{"formula": "AlTaO4", "sg": "Pbcn", "xc": "DFT (r2SCAN)", "atomic volume [Å³ per atom]": 10, "experiment": "volume = 10.06 Å³/atom (diffraction)"}
{"formula": "LiVMoO6", "sg": "Cm", "xc": "DFT (r2SCAN)", "atomic volume [Å³ per atom]": 12}
{"formula": "Y2IrGe2", "sg": "C2/m", "xc": "DFT (r2SCAN)", "atomic volume [Å³ per atom]": 21}
{"formula": "Ag3F5", "sg": "P21/m", "xc": "DFT (r2SCAN)", "atomic volume [Å³ per atom]": 14}
{"formula": "ReAlGe", "sg": "I4mm", "xc": "DFT (r2SCAN)", "atomic volume [Å³ per atom]": 14}
{"formula": "Sr2CaAsN", "sg": "Imma", "xc": "r2SCAN+rVV10", "atomic volume [Å³ per atom]": 24}
{"formula": "CaYBiSe4", "sg": "P2/m", "xc": "r2SCAN+rVV10", "atomic volume [Å³ per atom]": 28}
{"formula": "Sm2Mn2Fe15", "sg": "R-3m", "xc": "DFT (r2SCAN)", "atomic volume [Å³ per atom]": 14}